DFT results

1. hafnium monosilicide (No. 225): LDA volume 18 Å³/atom [observed: HfSi (Pnma): volume = 16.97 Å³/atom (diffraction)]
2. C10H3Br2Cl2IN2 (No. 1), 2 GPa: rVV10 electron effective mass 2.78 m_e